Calculated properties

Y3RuAu2 (P4/mmm, No. 123) by HSE -> calculated VBM–CBM gap 0.00 eV
SrCu2Al3 (P6/mmm, No. 191) by GGA-PBEsol -> lowest q = 0 optical phonon frequency ν_opt (minus sign if imaginary) 111.0 cm-1
TaMo2Cu6Al3 (Cmmm, No. 65) by GGA-PBEsol -> calculated VBM–CBM gap 0.00 eV
CaIrPtO6 (P312, No. 149) by r²SCAN (remark: without LO-TO splitting) -> highest Γ-point phonon frequency 687 cm-1
NbPdSi (P63/mmc, No. 194) by GGA-PBEsol -> C33 253.5 GPa, C44 72.04 GPa, direction-averaged Drude plasma frequency 3.297 eV, in-plane Drude plasma frequency 3.192 eV, unscreened plasma frequency along c 3.498 eV, ρ_0λ averaged over transport directions 16.39 10⁻¹⁶ Ω m²
TaWSe3Te (Pm) by HSE06+D3(BJ) -> calculated VBM–CBM gap 0.00 eV
VFe4AlSi2 (R-3m, No. 166) by HSE -> E_f -0.12 eV per atom
Hf2Al (I4/mcm, No. 140) by r²SCAN (remark: without LO-TO splitting) -> highest Γ-point phonon frequency 416 cm-1
L12 CrPt3 (Pm-3m) by GGA-PBEsol -> atomic volume 14.4 Å^3/atom [measured: volume 14.52 Å³/atom (diffraction)]
Bi4Sb2S3 (P-3m1), +0.75% biaxial strain in the (0001) plane by PET-OMat-S+D3(BJ) (machine-learned potential) -> total energy per atom referenced to zero strain 0.607 meV per atom, direction-averaged in-plane stress σ_ip (positive for tension) 0.425 GPa
LaPbS2Cl (P21/m, No. 11) by HSE -> ω_max(Γ) of the simulation cell 280.8 cm-1
HgSc4As4S (R3m, No. 160) by HSE -> E_f -0.96 eV per atom
epsilon-Au3In, -3% strain applied along the [001] axis by TM (remark: doubtful) -> total energy per atom referenced to zero strain 3.900 meV per atom
Sn4SSeTe2 (Pmm2) by PET-MAD-S 1.6 (machine-learned potential) -> E_f -0.33 eV per atom
Pt3MoSe2Te6 (P3m1, No. 156) by LDA (remark: doubtful: it includes the strain energy of another functional's geometry) -> E_f -0.10 eV per atom
Sc2Mn3Fe (R-3m, No. 166) by SevenNet-0 (machine-learned potential) -> lowest q = 0 optical phonon frequency ν_opt (minus sign if imaginary) 134.2 cm-1
Nb6Cr (C2/m, No. 12), -1% strain applied along the [100] axis by GGA-PBEsol -> lowest q = 0 optical phonon frequency ν_opt (minus sign if imaginary) 98.23 cm-1
NbMoSeTe3 (P3m1), +3% biaxial strain in the (0001) plane by LDA -> electronic density of states near the Fermi level (within about 0.2 eV) 0.621 states/eV per atom, largest single-site spin moment (m_max) 0.000 μ_B
Ca2AuAl7 (P-4m2, No. 115) by GGA-PBEsol -> E_f -0.31 eV per atom
Ti3MoIr2 (Cmmm, No. 65) by LDA -> atomic volume 14.4 Å^3/atom
La2SeO5 (Aem2, No. 39) by HSE06+D3(BJ) -> atomic volume 16.1 Å^3/atom
FeMn (Pm-3m, No. 221) by r²SCAN-L -> electronic density of states near the Fermi level (within about 0.2 eV) 1.005 states/eV per atom, average Fermi velocity 3.414 10⁵ m/s, spin polarization ratio near the Fermi energy 76.10 %, largest single-site spin moment (m_max) 2.361 μ_B
TiZrTa2Si2 (I4mm, No. 107) by GGA-PBEsol -> bulk elastic modulus 164 GPa
SrMgO4 (C2, No. 5) by r²SCAN (remark: without LO-TO splitting) -> highest Γ-point phonon frequency 875 cm-1
half-Heusler CuMgBi (F-43m, No. 216), at 3 GPa by HSE (remark: without LO-TO splitting) -> highest Γ-point phonon frequency 202 cm-1
YNiGa (P-6m2, No. 187) by HSEsol -> calculated VBM–CBM gap 0.00 eV
PbGe8C (R3m, No. 160) by HSE -> E_f 0.42 eV per atom
NaTlS5 (Cm, No. 8) by GGA-PBEsol -> lowest q = 0 optical phonon frequency ν_opt (minus sign if imaginary) 44.39 cm-1, relative permittivity ε_r (electronic contribution, averaged over directions) 6.698, orientationally averaged refractive index in the long-wavelength limit 2.588
Gd3ScO (Pm-3m, No. 221), at 1.5 GPa by AM05+U (remark: not the ground state) -> electronic density of states near the Fermi level (within about 0.2 eV) 0.913 states/eV per atom, spin polarization ratio near the Fermi energy -15.92 %, largest single-site spin moment (m_max) 7.004 μ_B
SrIn2O4 (Pnma), -1.2% uniaxial strain along [001] by PET-MAD-S 1.6+D3(BJ) (machine-learned potential) -> atomic volume 13.1 Å^3/atom [measured: unstrained SrIn2O4 (Pnma): volume 13.10 Å³/atom (diffraction)]
ScRh2NiB (P4/mmm, No. 123), +3% (110) biaxial strain by MACE-MPA-0 (machine-learned potential) -> lowest q = 0 optical phonon frequency ν_opt (minus sign if imaginary) 55.19 cm-1
SrGeF (R-3m, No. 166) by LDA -> E_f -2.33 eV per atom